Relaxed structures from a DFT study of K on Mo's site in MoS2 (R3m)

They can include metastable forms and reference structures, such as a clean host or a free molecule. Learned potentials proposed many of the starting structures, and made any amorphous part.

A periodic cell (KMo15S32, charge -3), relaxed in r2SCAN+rVV10:
48
Lattice="6.3508 -3.6667 -6.1949 0 7.3333 -6.1949 6.3508 3.6667 6.1949" pbc="T T T"
K 6.354 3.662 -12.366
S 6.354 -1.54 -7.801
S 4.759 0.989 -7.77
S 7.949 0.989 -7.77
S 3.23 3.63 -7.766
S 9.478 3.63 -7.767
S 6.353 3.669 -7.79
S 1.836 6.273 -7.809
S 10.873 6.274 -7.811
S 4.83 6.4 -7.766
S 7.878 6.4 -7.767
Mo 4.782 -0.789 -6.197
Mo 7.927 -0.788 -6.196
Mo 3.196 1.842 -6.201
Mo 9.514 1.842 -6.201
Mo 6.355 1.88 -6.204
Mo 1.698 4.533 -6.199
Mo 11.011 4.534 -6.2
Mo 4.809 4.566 -6.206
Mo 7.901 4.566 -6.207
Mo 3.277 7.258 -6.197
Mo 6.356 7.327 -6.202
Mo 9.433 7.259 -6.199
S 6.354 -1.517 -4.576
S 4.759 0.997 -4.626
S 7.95 0.998 -4.627
S 3.239 3.626 -4.633
S 9.47 3.627 -4.634
S 6.355 3.673 -4.628
S 1.859 6.262 -4.568
S 10.849 6.262 -4.57
S 4.838 6.394 -4.633
S 7.873 6.394 -4.634
S 6.353 1.844 -1.552
S 4.771 4.581 -1.552
S 7.936 4.582 -1.553
S 3.14 1.812 -1.522
S 9.566 1.813 -1.523
S 6.354 7.372 -1.527
Mo 4.755 2.743 0.001
Mo 7.953 2.744 0
Mo 6.355 5.511 0.001
S 3.136 1.808 1.515
S 9.571 1.808 1.513
S 6.354 7.379 1.512
S 6.354 1.842 1.553
S 4.77 4.582 1.555
S 7.939 4.582 1.554

A periodic cell (KMo15S32, charge -3, atomic moments summing to 1.6 μB), relaxed in r2SCAN+rVV10:
48
Lattice="6.3508 -3.6667 -6.1949 0 7.3333 -6.1949 6.3508 3.6667 6.1949" pbc="T T T"
K 6.356 3.619 -12.319
S 6.354 -1.593 -7.804
S 4.764 0.966 -7.769
S 7.944 0.967 -7.769
S 3.241 3.631 -7.775
S 9.466 3.632 -7.775
S 6.354 3.663 -7.792
S 1.833 6.28 -7.827
S 10.876 6.282 -7.827
S 4.821 6.4 -7.77
S 7.888 6.4 -7.769
Mo 4.775 -0.813 -6.196
Mo 7.934 -0.812 -6.197
Mo 3.197 1.84 -6.207
Mo 9.512 1.841 -6.207
Mo 6.355 1.87 -6.207
Mo 1.737 4.547 -6.199
Mo 10.973 4.547 -6.199
Mo 4.811 4.564 -6.208
Mo 7.9 4.564 -6.208
Mo 3.29 7.286 -6.196
Mo 6.355 7.318 -6.206
Mo 9.421 7.287 -6.196
S 6.355 -1.539 -4.555
S 4.761 0.98 -4.635
S 7.948 0.98 -4.635
S 3.253 3.62 -4.63
S 9.456 3.621 -4.63
S 6.355 3.664 -4.63
S 4.836 6.395 -4.634
S 7.874 6.395 -4.633
S 1.891 6.251 -4.526
S 10.82 6.251 -4.527
S 6.353 1.842 -1.554
S 4.775 4.596 -1.557
S 7.932 4.596 -1.556
S 3.15 1.82 -1.53
S 9.556 1.82 -1.53
S 6.353 7.415 -1.516
Mo 4.758 2.754 -0.005
Mo 7.95 2.754 -0.005
Mo 6.355 5.531 -0.004
S 3.15 1.819 1.516
S 6.354 1.841 1.542
S 9.558 1.82 1.516
S 4.773 4.596 1.546
S 7.936 4.596 1.546
S 6.354 7.421 1.503

A periodic cell (KMo15S32, charge -1), relaxed in r2SCAN+rVV10:
48
Lattice="6.3508 -3.6667 -6.1949 0 7.3333 -6.1949 6.3508 3.6667 6.1949" pbc="T T T"
K 6.35 3.57 -12.168
S 3.249 3.619 -7.793
S 9.454 3.618 -7.794
S 6.351 3.652 -7.812
S 1.824 6.284 -7.787
S 10.878 6.283 -7.79
S 6.353 -1.653 -7.736
Mo 4.778 -0.826 -6.183
Mo 7.931 -0.827 -6.183
Mo 6.353 1.863 -6.219
Mo 1.771 4.563 -6.212
Mo 4.813 4.561 -6.227
Mo 7.893 4.561 -6.228
Mo 10.934 4.561 -6.213
Mo 3.305 7.299 -6.187
Mo 9.398 7.295 -6.188
S 4.752 0.988 -4.643
S 7.955 0.988 -4.644
S 3.271 3.607 -4.643
S 9.434 3.605 -4.644
S 6.353 3.661 -4.649
S 4.86 6.391 -4.645
S 7.844 6.39 -4.645
S 6.353 -1.512 -4.546
S 1.976 6.214 -4.513
S 10.724 6.21 -4.512
S 4.814 -0.925 -1.59
S 7.887 -0.926 -1.591
S 6.352 1.856 -1.563
S 1.597 4.613 -1.575
S 4.784 4.603 -1.567
S 7.922 4.603 -1.567
S 11.107 4.614 -1.574
S 3.154 1.821 -1.531
S 9.551 1.819 -1.532
S 6.351 7.446 -1.525
Mo 6.353 -0.011 -0.032
Mo 4.759 2.766 -0.01
Mo 7.949 2.766 -0.01
Mo 3.17 5.504 -0.024
Mo 6.354 5.55 -0.015
Mo 9.537 5.504 -0.023
S 3.171 1.824 1.535
S 6.354 1.843 1.527
S 9.535 1.822 1.533
S 4.781 4.611 1.539
S 7.925 4.61 1.539
S 6.351 7.465 1.494

A periodic cell (KMo15S32, charge -1, atomic moments summing to 1.7 μB), relaxed in r2SCAN+rVV10:
48
Lattice="6.3508 -3.6667 -6.1949 0 7.3333 -6.1949 6.3508 3.6667 6.1949" pbc="T T T"
K 6.355 3.655 -12.286
S 6.354 -1.552 -7.797
S 4.754 0.987 -7.772
S 7.953 0.986 -7.772
S 3.227 3.629 -7.772
S 9.48 3.629 -7.774
S 6.353 3.667 -7.796
S 1.835 6.28 -7.808
S 10.874 6.281 -7.81
Mo 4.79 -0.783 -6.196
Mo 7.919 -0.783 -6.196
Mo 3.181 1.837 -6.207
Mo 6.355 1.88 -6.21
Mo 1.713 4.539 -6.195
Mo 10.996 4.539 -6.198
Mo 4.809 4.566 -6.212
Mo 7.9 4.566 -6.213
Mo 3.283 7.246 -6.199
Mo 9.427 7.246 -6.202
S 4.751 1.005 -4.634
S 7.959 1.005 -4.635
S 3.245 3.617 -4.636
S 9.464 3.617 -4.638
S 6.355 3.671 -4.634
S 4.849 6.393 -4.635
S 7.862 6.393 -4.636
S 6.355 -1.479 -4.55
S 1.906 6.24 -4.538
S 10.803 6.239 -4.54
S 4.831 -0.933 -1.58
S 7.876 -0.933 -1.581
S 6.353 1.848 -1.564
S 4.778 4.579 -1.561
S 7.929 4.58 -1.561
S 3.132 1.813 -1.525
S 9.575 1.814 -1.526
S 6.354 7.386 -1.527
Mo 6.355 0.004 -0.015
Mo 4.758 2.745 -0.005
Mo 7.951 2.745 -0.006
Mo 3.178 5.504 -0.014
Mo 6.355 5.514 -0.005
S 3.133 1.81 1.515
S 6.355 1.843 1.549
S 9.576 1.81 1.514
S 4.776 4.58 1.549
S 7.933 4.579 1.549
S 6.353 7.387 1.517

A periodic cell (KMo15S32, charge +1), relaxed in r2SCAN+rVV10 with forces of up to 0.13 eV/Å left:
48
Lattice="6.3508 -3.6667 -6.1949 0 7.3333 -6.1949 6.3508 3.6667 6.1949" pbc="T T T"
K 6.356 3.676 -11.46
S 6.354 3.678 -7.896
S 6.353 -1.78 -7.619
S 1.623 6.402 -7.605
S 11.086 6.404 -7.604
Mo 6.355 1.878 -6.307
Mo 4.806 4.574 -6.291
Mo 7.904 4.574 -6.291
Mo 4.784 -0.788 -6.196
Mo 7.925 -0.789 -6.198
Mo 3.284 7.25 -6.202
Mo 9.424 7.25 -6.2
Mo 1.702 4.543 -6.144
Mo 11.007 4.543 -6.146
S 4.743 1.052 -4.714
S 7.967 1.051 -4.716
S 3.292 3.571 -4.699
S 9.417 3.57 -4.7
S 6.355 3.667 -4.731
S 4.891 6.382 -4.688
S 7.817 6.382 -4.687
S 6.355 -1.192 -4.425
S 2.14 6.101 -4.394
S 10.569 6.102 -4.397
S 4.779 -0.91 -1.64
S 7.929 -0.91 -1.64
S 6.354 1.859 -1.635
S 1.607 4.6 -1.642
S 4.8 4.572 -1.631
S 7.908 4.572 -1.629
S 11.1 4.599 -1.639
S 3.195 7.344 -1.616
S 9.512 7.343 -1.614
S 3.114 1.797 -1.548
S 9.593 1.798 -1.545
S 6.354 7.413 -1.509
Mo 6.355 0.012 -0.1
Mo 4.757 2.743 -0.06
Mo 7.952 2.743 -0.058
Mo 3.196 5.496 -0.1
Mo 9.514 5.496 -0.098
Mo 6.355 5.512 -0.045
S 3.153 1.817 1.518
S 6.354 1.834 1.484
S 9.555 1.816 1.52
S 4.768 4.571 1.492
S 7.94 4.572 1.493
S 6.353 7.341 1.561

A periodic cell (KMo15S32, charge -2, atomic moments summing to 0.9 μB), relaxed in r2SCAN+rVV10:
48
Lattice="6.3508 -3.6667 -6.1949 0 7.3333 -6.1949 6.3508 3.6667 6.1949" pbc="T T T"
K 6.35 3.609 -12.198
S 4.759 0.961 -7.775
S 3.233 3.628 -7.788
S 9.47 3.628 -7.789
S 6.351 3.66 -7.812
S 1.808 6.291 -7.782
S 10.894 6.29 -7.785
S 6.352 -1.621 -7.747
Mo 4.783 -0.805 -6.187
Mo 7.926 -0.807 -6.186
Mo 3.191 1.84 -6.218
Mo 6.353 1.872 -6.221
Mo 1.738 4.545 -6.201
Mo 10.968 4.544 -6.202
Mo 4.809 4.562 -6.227
Mo 7.897 4.563 -6.227
Mo 3.287 7.276 -6.191
Mo 9.417 7.273 -6.192
S 4.754 1 -4.641
S 7.952 0.999 -4.642
S 3.261 3.613 -4.642
S 9.444 3.612 -4.643
S 6.353 3.668 -4.65
S 4.853 6.39 -4.648
S 7.852 6.389 -4.647
S 6.353 -1.493 -4.543
S 1.941 6.225 -4.52
S 10.761 6.223 -4.52
S 4.814 -0.926 -1.586
S 7.888 -0.927 -1.587
S 6.352 1.851 -1.563
S 1.595 4.627 -1.581
S 4.777 4.592 -1.565
S 7.928 4.592 -1.565
S 3.143 1.816 -1.525
S 9.563 1.815 -1.525
S 6.352 7.413 -1.523
Mo 6.353 -0.009 -0.028
Mo 4.756 2.754 -0.009
Mo 7.95 2.754 -0.009
Mo 3.165 5.506 -0.024
Mo 6.353 5.529 -0.01
S 3.155 1.817 1.525
S 6.353 1.839 1.533
S 9.551 1.816 1.523
S 4.772 4.596 1.54
S 7.934 4.596 1.54
S 6.352 7.417 1.505

A periodic cell (KMo15S32, charge -2, atomic moments summing to 2.5 μB), relaxed in r2SCAN+rVV10:
48
Lattice="6.3508 -3.6667 -6.1949 0 7.3333 -6.1949 6.3508 3.6667 6.1949" pbc="T T T"
K 6.355 3.66 -12.309
S 6.354 -1.564 -7.827
S 4.76 0.978 -7.769
S 7.947 0.979 -7.77
S 3.227 3.635 -7.771
S 9.48 3.636 -7.771
S 6.353 3.667 -7.792
S 1.826 6.288 -7.83
S 10.883 6.289 -7.83
S 4.824 6.398 -7.771
S 7.884 6.398 -7.771
Mo 4.786 -0.793 -6.197
Mo 7.924 -0.793 -6.198
Mo 3.185 1.839 -6.207
Mo 6.355 1.878 -6.208
Mo 1.709 4.541 -6.197
Mo 11 4.541 -6.198
Mo 4.808 4.566 -6.207
Mo 7.902 4.566 -6.207
Mo 3.279 7.257 -6.198
Mo 9.43 7.257 -6.198
S 4.756 0.993 -4.635
S 7.953 0.993 -4.636
S 3.239 3.623 -4.634
S 9.47 3.623 -4.635
S 6.355 3.668 -4.63
S 4.838 6.393 -4.633
S 7.871 6.393 -4.632
S 6.355 -1.5 -4.531
S 1.886 6.252 -4.522
S 10.824 6.252 -4.523
S 6.354 1.842 -1.561
S 4.776 4.581 -1.56
S 7.932 4.582 -1.559
S 3.135 1.814 -1.526
S 9.572 1.815 -1.525
S 6.354 7.388 -1.526
Mo 6.355 -0.004 -0.011
Mo 4.758 2.746 -0.006
Mo 7.951 2.746 -0.005
Mo 3.174 5.506 -0.013
Mo 6.355 5.516 -0.005
S 3.133 1.812 1.512
S 6.354 1.841 1.549
S 9.576 1.812 1.512
S 4.774 4.582 1.548
S 7.935 4.581 1.548
S 6.354 7.391 1.512

A periodic cell (KMo15S32, atomic moments summing to 0.9 μB), relaxed in r2SCAN+rVV10 with forces of up to 0.16 eV/Å left:
48
Lattice="6.3508 -3.6667 -6.1949 0 7.3333 -6.1949 6.3508 3.6667 6.1949" pbc="T T T"
K 6.361 3.702 -11.557
S 6.355 3.678 -7.892
S 6.353 -1.725 -7.649
S 1.622 6.404 -7.611
S 11.092 6.408 -7.605
Mo 6.354 1.886 -6.3
Mo 4.805 4.572 -6.289
Mo 7.907 4.573 -6.288
Mo 4.788 -0.776 -6.186
Mo 7.917 -0.775 -6.194
Mo 3.267 7.229 -6.204
Mo 9.445 7.233 -6.197
Mo 1.672 4.523 -6.145
Mo 11.037 4.526 -6.147
S 4.737 1.065 -4.709
S 7.97 1.062 -4.711
S 3.28 3.583 -4.694
S 9.43 3.584 -4.693
S 6.355 3.673 -4.727
S 4.881 6.378 -4.69
S 7.827 6.379 -4.689
S 6.353 -1.198 -4.421
S 2.096 6.114 -4.407
S 10.62 6.119 -4.408
S 4.78 -0.912 -1.635
S 7.933 -0.91 -1.632
S 6.353 1.852 -1.631
S 1.604 4.611 -1.636
S 4.792 4.56 -1.624
S 7.913 4.559 -1.623
S 11.102 4.607 -1.633
S 3.203 7.344 -1.615
S 9.505 7.343 -1.614
S 3.104 1.8 -1.537
S 9.601 1.802 -1.532
S 6.354 7.384 -1.52
Mo 6.355 0.012 -0.093
Mo 4.759 2.733 -0.053
Mo 7.947 2.733 -0.05
Mo 3.193 5.502 -0.094
Mo 9.517 5.502 -0.094
Mo 6.353 5.493 -0.04
S 3.139 1.815 1.511
S 6.351 1.827 1.496
S 9.563 1.82 1.517
S 4.762 4.562 1.496
S 7.944 4.564 1.496
S 6.355 7.307 1.559

A periodic cell (KMo15S32, charge -4, atomic moments summing to 0.8 μB), relaxed in r2SCAN+rVV10:
48
Lattice="6.3508 -3.6667 -6.1949 0 7.3333 -6.1949 6.3508 3.6667 6.1949" pbc="T T T"
K 6.355 3.668 -12.345
S 6.354 -1.559 -7.82
S 4.765 0.978 -7.772
S 7.943 0.979 -7.772
S 3.226 3.639 -7.769
S 9.481 3.639 -7.769
S 6.353 3.669 -7.791
S 1.819 6.286 -7.818
S 10.89 6.287 -7.819
S 4.821 6.398 -7.767
S 7.888 6.398 -7.767
Mo 4.774 -0.795 -6.197
Mo 7.934 -0.795 -6.197
Mo 3.202 1.846 -6.205
Mo 9.508 1.846 -6.205
Mo 6.355 1.878 -6.207
Mo 1.693 4.53 -6.198
Mo 11.016 4.53 -6.199
Mo 4.807 4.566 -6.206
Mo 7.903 4.566 -6.206
Mo 3.278 7.268 -6.195
Mo 6.356 7.318 -6.203
Mo 9.432 7.269 -6.196
S 4.763 0.99 -4.63
S 7.946 0.991 -4.63
S 3.236 3.63 -4.633
S 9.473 3.63 -4.634
S 6.355 3.67 -4.629
S 4.833 6.392 -4.632
S 7.877 6.392 -4.632
S 6.354 -1.518 -4.549
S 1.856 6.266 -4.547
S 10.854 6.266 -4.547
S 6.353 1.839 -1.554
S 4.769 4.583 -1.555
S 7.939 4.583 -1.555
S 3.141 1.812 -1.522
S 9.565 1.812 -1.523
S 6.354 7.375 -1.526
Mo 4.755 2.743 -0.002
Mo 7.953 2.743 -0.003
Mo 6.355 5.513 -0.002
S 3.138 1.81 1.512
S 6.354 1.839 1.55
S 9.569 1.81 1.511
S 4.767 4.584 1.549
S 7.942 4.583 1.549
S 6.354 7.38 1.509

A periodic cell (KMo15S32, atomic moments summing to 0.9 μB), relaxed in r2SCAN+rVV10 with forces of up to 0.11 eV/Å left:
48
Lattice="6.3508 -3.6667 -6.1949 0 7.3333 -6.1949 6.3508 3.6667 6.1949" pbc="T T T"
S 6.349 -1.409 -7.87
S 1.906 6.22 -7.881
S 10.713 6.187 -7.881
S 4.741 1.01 -7.722
S 7.952 1.022 -7.722
S 3.229 3.602 -7.737
S 9.432 3.595 -7.722
S 6.335 3.66 -7.73
S 4.84 6.386 -7.738
S 7.826 6.376 -7.729
Mo 4.793 -0.774 -6.169
Mo 7.918 -0.79 -6.207
Mo 3.161 1.829 -6.155
Mo 1.679 4.538 -6.209
Mo 10.994 4.515 -6.21
Mo 4.784 4.562 -6.159
Mo 3.247 7.241 -6.209
Mo 9.395 7.203 -6.163
Mo 9.522 1.829 -6.145
Mo 6.339 1.876 -6.146
Mo 7.876 4.559 -6.149
Mo 6.337 7.332 -6.149
S 6.338 -1.599 -4.615
S 4.735 0.986 -4.582
S 7.944 0.96 -4.589
S 3.187 3.636 -4.602
S 9.482 3.634 -4.59
S 6.327 3.666 -4.568
S 1.748 6.312 -4.635
S 10.88 6.299 -4.602
S 4.784 6.401 -4.598
S 7.842 6.385 -4.572
S 3.137 1.825 -1.528
S 6.353 1.831 -1.52
S 9.586 1.785 -1.489
S 4.762 4.569 -1.517
S 7.929 4.556 -1.519
S 6.326 7.347 -1.535
Mo 4.753 2.732 0.027
Mo 7.946 2.728 0.037
Mo 6.35 5.499 0.024
S 3.105 1.802 1.515
S 9.589 1.789 1.54
S 6.332 7.382 1.52
S 6.342 1.84 1.599
S 4.78 4.561 1.592
S 7.917 4.562 1.591
K 6.299 3.665 5.915

A periodic cell (KMo31S64, atomic moments summing to 0.9 μB), relaxed in r2SCAN+rVV10:
96
Lattice="-12.7017 0 0 -6.3508 -11 0 -6.3508 -3.6667 12.3898" pbc="T T T"
Mo -7.92 -8.096 0.022
Mo -4.787 -8.087 0.003
Mo -11.022 -2.802 0.045
Mo -1.678 -2.798 0.043
Mo -9.435 -0.092 0
Mo -3.261 -0.088 0.009
K -19.047 -10.941 0.692
S -15.938 -9.183 1.524
S -12.708 -9.159 1.532
S -9.479 -9.176 1.534
S -14.299 -6.423 1.527
S -11.114 -6.422 1.53
S -7.967 -6.274 1.526
S -4.736 -6.28 1.532
S -9.44 -3.737 1.534
S -3.257 -3.734 1.537
S -6.349 -3.648 1.531
S -7.836 -0.938 1.534
S -4.867 -0.937 1.535
S -12.7 -3.663 1.561
S -6.354 -8.552 1.782
S -10.652 -1.188 1.771
S -2.046 -1.181 1.776
S -19.052 -10.977 4.646
S -15.867 -10.974 4.668
S -12.701 -10.972 4.668
S -9.535 -10.974 4.667
S -17.451 -8.221 4.67
S -14.286 -8.228 4.674
S -11.115 -8.228 4.674
S -7.951 -8.221 4.671
S -15.871 -5.483 4.67
S -12.701 -5.484 4.674
S -9.531 -5.483 4.671
S -6.35 -5.483 4.658
S -14.288 -2.742 4.668
S -11.114 -2.743 4.669
S -7.94 -2.728 4.658
S -4.76 -2.728 4.657
Mo -19.053 -12.813 6.212
Mo -15.877 -12.814 6.216
Mo -12.702 -12.812 6.214
Mo -9.527 -12.814 6.215
Mo -17.464 -10.061 6.212
Mo -14.288 -10.062 6.228
Mo -11.115 -10.062 6.227
Mo -7.94 -10.061 6.212
Mo -15.875 -7.311 6.23
Mo -12.701 -7.313 6.23
Mo -9.528 -7.31 6.23
Mo -6.351 -7.311 6.217
Mo -14.29 -4.564 6.228
Mo -11.114 -4.564 6.229
Mo -7.937 -4.562 6.216
Mo -4.764 -4.562 6.215
S -19.053 -10.979 7.761
S -15.881 -10.982 7.774
S -12.701 -10.988 7.778
S -9.522 -10.982 7.773
S -17.469 -8.232 7.776
S -14.29 -8.231 7.783
S -11.112 -8.231 7.783
S -7.934 -8.232 7.776
S -15.884 -5.473 7.781
S -12.701 -5.478 7.781
S -9.518 -5.473 7.782
S -6.35 -5.477 7.772
S -14.289 -2.725 7.774
S -11.114 -2.724 7.775
S -7.936 -2.73 7.77
S -4.765 -2.73 7.769
S -19.054 -12.798 10.8
S -20.619 -10.096 10.803
S -17.491 -10.099 10.805
S -14.3 -10.033 10.79
S -11.1 -10.021 10.783
S -15.87 -7.334 10.798
S -12.699 -7.312 10.752
S -9.531 -7.33 10.798
S -14.253 -4.582 10.786
S -11.143 -4.578 10.789
S -22.3 -12.857 10.87
S -15.809 -12.852 10.878
S -12.699 -12.678 10.906
S -19.05 -7.282 10.883
S -17.39 -4.613 10.938
S -8.006 -4.606 10.942
Mo -19.053 -14.644 12.337
Mo -15.888 -9.158 12.335
Mo -9.519 -9.156 12.336
Mo -12.698 -9.097 12.338
Mo -14.249 -6.424 12.342
Mo -11.151 -6.423 12.344
Mo -20.653 -11.921 12.369
Mo -17.459 -11.921 12.373
Mo -19.055 -9.164 12.377

A periodic cell (KMo31S64, charge -3), relaxed in r2SCAN+rVV10:
96
Lattice="-12.7017 0 0 -6.3508 -11 0 -6.3508 -3.6667 12.3898" pbc="T T T"
K -19.054 -10.991 0.035
Mo -7.931 -8.116 -0.001
Mo -4.774 -8.114 -0.001
S -15.914 -9.181 1.518
S -12.703 -9.155 1.546
S -9.492 -9.181 1.519
S -14.287 -6.413 1.547
S -11.118 -6.412 1.547
S -12.703 -3.622 1.519
S -6.352 -8.843 1.626
S -7.951 -6.331 1.562
S -4.748 -6.331 1.562
S -9.468 -3.705 1.561
S -6.35 -3.658 1.574
S -3.231 -3.706 1.559
S -10.843 -1.066 1.626
S -1.858 -1.065 1.63
S -7.866 -0.934 1.56
S -4.835 -0.933 1.559
S -19.053 -10.987 4.613
S -15.876 -10.991 4.618
S -12.701 -10.991 4.618
S -9.527 -10.991 4.618
S -17.466 -8.235 4.618
S -14.294 -8.24 4.609
S -11.109 -8.24 4.609
S -7.937 -8.235 4.619
S -15.88 -5.486 4.616
S -12.702 -5.482 4.609
S -9.523 -5.486 4.617
S -6.351 -5.487 4.626
S -14.293 -2.737 4.619
S -11.111 -2.737 4.62
S -7.938 -2.737 4.627
S -4.763 -2.737 4.627
Mo -19.053 -12.82 6.173
Mo -15.876 -12.821 6.179
Mo -12.702 -12.818 6.182
Mo -9.528 -12.821 6.178
Mo -17.465 -10.071 6.172
Mo -14.291 -10.071 6.17
Mo -11.113 -10.071 6.17
Mo -7.94 -10.071 6.172
Mo -15.878 -7.32 6.17
Mo -12.702 -7.321 6.159
Mo -9.526 -7.321 6.171
Mo -6.352 -7.32 6.177
Mo -14.291 -4.57 6.17
Mo -11.114 -4.57 6.17
Mo -7.942 -4.572 6.182
Mo -4.761 -4.572 6.182
S -19.053 -10.987 7.729
S -15.876 -10.984 7.733
S -12.702 -10.977 7.73
S -9.528 -10.984 7.733
S -17.461 -8.238 7.732
S -14.286 -8.235 7.718
S -11.118 -8.235 7.719
S -7.942 -8.237 7.733
S -15.869 -5.492 7.729
S -12.702 -5.493 7.719
S -9.535 -5.492 7.73
S -6.351 -5.487 7.742
S -14.288 -2.741 7.733
S -11.116 -2.741 7.733
S -7.938 -2.738 7.742
S -4.764 -2.738 7.742
S -19.053 -12.818 10.832
S -12.703 -12.539 10.784
S -20.635 -10.08 10.833
S -17.47 -10.08 10.833
S -14.299 -10.006 10.816
S -11.102 -10.005 10.816
S -15.822 -7.367 10.816
S -9.577 -7.368 10.819
S -12.701 -7.325 10.802
S -17.221 -4.718 10.782
S -8.181 -4.716 10.779
S -14.224 -4.6 10.816
S -11.176 -4.599 10.818
S -22.266 -12.847 10.865
S -15.842 -12.847 10.866
S -19.053 -7.289 10.865
Mo -20.651 -11.915 12.385
Mo -17.457 -11.915 12.385
Mo -19.054 -9.151 12.386
Mo -9.536 -9.152 12.382
Mo -15.865 -9.15 12.382
Mo -12.701 -9.111 12.382
Mo -17.356 -6.465 12.387
Mo -8.047 -6.463 12.388
Mo -14.249 -6.43 12.382
Mo -11.155 -6.431 12.382
Mo -15.774 -3.731 12.387
Mo -12.703 -3.669 12.381
Mo -9.628 -3.728 12.388

A periodic cell (KMo31S64, charge -1, atomic moments summing to 1.7 μB), relaxed in r2SCAN+rVV10:
96
Lattice="-12.7017 0 0 -6.3508 -11 0 -6.3508 -3.6667 12.3898" pbc="T T T"
Mo -7.92 -8.113 0
Mo -4.785 -8.111 -0.001
Mo -10.993 -2.79 -0.001
K -19.057 -10.996 0.117
S -15.918 -9.183 1.52
S -12.703 -9.151 1.548
S -9.488 -9.182 1.521
S -14.284 -6.414 1.548
S -11.123 -6.414 1.548
S -12.702 -3.614 1.521
S -7.955 -6.325 1.557
S -4.746 -6.325 1.558
S -9.463 -3.714 1.556
S -6.351 -3.659 1.571
S -3.238 -3.715 1.557
S -7.857 -0.935 1.557
S -4.844 -0.935 1.556
S -6.351 -8.798 1.658
S -10.801 -1.089 1.658
S -1.904 -1.09 1.663
S -19.054 -10.99 4.624
S -15.875 -10.992 4.63
S -12.702 -10.993 4.626
S -9.53 -10.992 4.63
S -17.465 -8.238 4.63
S -14.294 -8.243 4.62
S -11.111 -8.243 4.62
S -7.941 -8.238 4.631
S -15.879 -5.49 4.626
S -12.703 -5.487 4.62
S -9.526 -5.49 4.627
S -6.351 -5.491 4.634
S -14.292 -2.743 4.63
S -11.113 -2.743 4.631
S -7.939 -2.741 4.634
S -4.763 -2.741 4.633
Mo -19.054 -12.824 6.181
Mo -15.877 -12.825 6.185
Mo -12.703 -12.823 6.187
Mo -9.529 -12.825 6.185
Mo -17.466 -10.074 6.181
Mo -14.291 -10.074 6.179
Mo -11.114 -10.074 6.179
Mo -7.941 -10.074 6.181
Mo -15.879 -7.324 6.179
Mo -12.703 -7.324 6.169
Mo -9.528 -7.324 6.18
Mo -6.352 -7.322 6.185
Mo -14.291 -4.573 6.179
Mo -11.116 -4.574 6.18
Mo -7.942 -4.575 6.187
Mo -4.763 -4.575 6.187
S -19.053 -10.991 7.736
S -15.877 -10.988 7.739
S -12.703 -10.982 7.734
S -9.529 -10.988 7.74
S -17.463 -8.241 7.739
S -14.287 -8.239 7.726
S -11.119 -8.239 7.727
S -7.942 -8.241 7.74
S -15.87 -5.495 7.734
S -12.703 -5.496 7.727
S -9.535 -5.495 7.734
S -6.352 -5.49 7.746
S -14.289 -2.743 7.74
S -11.117 -2.743 7.739
S -7.939 -2.742 7.745
S -4.765 -2.742 7.746
S -19.053 -12.812 10.825
S -12.702 -12.552 10.787
S -20.629 -10.083 10.825
S -17.478 -10.083 10.826
S -14.3 -10.008 10.813
S -11.101 -10.007 10.812
S -15.824 -7.369 10.813
S -9.578 -7.37 10.812
S -12.702 -7.326 10.793
S -17.227 -4.712 10.785
S -8.178 -4.713 10.781
S -14.224 -4.599 10.812
S -11.178 -4.599 10.812
S -22.271 -12.851 10.866
S -15.835 -12.849 10.866
S -19.052 -7.279 10.866
Mo -19.053 -14.658 12.375
Mo -20.649 -11.913 12.383
Mo -17.459 -11.913 12.384
Mo -19.054 -9.151 12.384
Mo -15.878 -9.158 12.376
Mo -9.526 -9.159 12.375
Mo -12.7 -9.11 12.377
Mo -8.061 -6.456 12.388
Mo -14.246 -6.432 12.377
Mo -11.157 -6.433 12.377
Mo -15.774 -3.744 12.388
Mo -9.629 -3.741 12.388
